DFT results

formula, space group, case, functional, remark, result, measured
3R-AgAlO2, -, "(11-20)-oriented surface, thickness t = 7.3 Å", DFT-PBEsol, -, theoretical band gap 1.30 eV, "bulk AgAlO2 (3-layer polytype, R-3m): band gap 3.2 eV (powder, diffuse reflectance)"
ordered InSb0.5As0.5, No. 8, "(0 1 0)-oriented surface, thickness t = 13.4 Å", DFT (r2SCAN), doubtful: it includes the strain energy of another functional's geometry, surface energy 0.49 J/m², -
ordered AlTa0.5Nb0.5O4, No. 65, -, mBJ, -, electron band mass 1.22 m_e, -
La2Co3, Cmce, "Fe substituting for Co (site 1 of 2), 5.56% Fe", DFT-PBEsol, -, DOS near EF (about ±0.4 eV) 1.095 states/eV per atom; spin polarization near EF -31.35 %; total magnetization of the cell 11.46 μ_B; max. atomic spin moment ms 1.780 μ_B, -